First-principles data

Q: What does DFT (PBE) give for antiperovskite Ti₃AlN?
A: The cell volume per atom is 14.1 A^3/atom.

Experiment gives CoCr2O4 (Fd-3m) a band gap of 2.5 eV (single crystal, 10 K, optical conductivity onset from reflectivity).
Q: What does r2SCAN meta-GGA give for CoCr₂O₄ spinel (remark: doubtful)?
A: The computed bandgap energy is 1.58 eV.

Q: What does DFT (PBEsol) give for Cu₂TlSe₂O₁₀ (C2/m) (under biaxial strain of -3% in the (001) plane)?
A: The maximum first-shell O–neighbour separation r_max is 1.893 angstrom.

In experiments on MgO (Fm-3m), the shear modulus is 131 GPa (periclase, 298 K, isotropic aggregate (VRH)), the Young's modulus is 310 GPa (NaCl type, polycrystal), the C11 is 286 GPa (single crystal, 293 K, ultrasonic), the C12 is 95.3 GPa (periclase, single crystal, 298 K) and the C44 is 156.13 GPa (single crystal, 298 K).
Q: What does PBE+D3(BJ) give for MgO (Fm3̄m)?
A: The VRH shear modulus G is 129.2 GPa, the aggregate Young's modulus Y (VRH) is 305.2 GPa, the C11 is 302.8 GPa, the C12 is 87.77 GPa and the C44 is 146.1 GPa.

Task: estimate the r2SCAN meta-GGA result for CuMnAs₂O₇ (C2).
Answer: magnetic moment per atom 0.00 Bohr magnetons per atom

In the lab, MoO3 (orthorhombic alpha-MoO3, Pnma) shows a smallest direct gap of 3.2 eV (nanostructure, diffuse reflectance spectroscopy).
Q: What does PBE0@PBE give for MoO₃-II (P2₁/m)?
A: The computed E_g (direct) is 4.961 eV.

Experimentally, CuInSe2 (I-42d) has a volume of 24.29 Å³/atom (diffraction).
Q: What does MACE-MPA-0 (machine-learned potential) give for chalcopyrite CuInSe₂?
A: The cell volume per atom is 25.4 A^3/atom.

Task: estimate the DFT (PBEsol) result for ScInN₂ (R3̄m) (under biaxial strain of +1% in the (112̄0) plane).
Answer: cell volume per atom 12.0 A^3/atom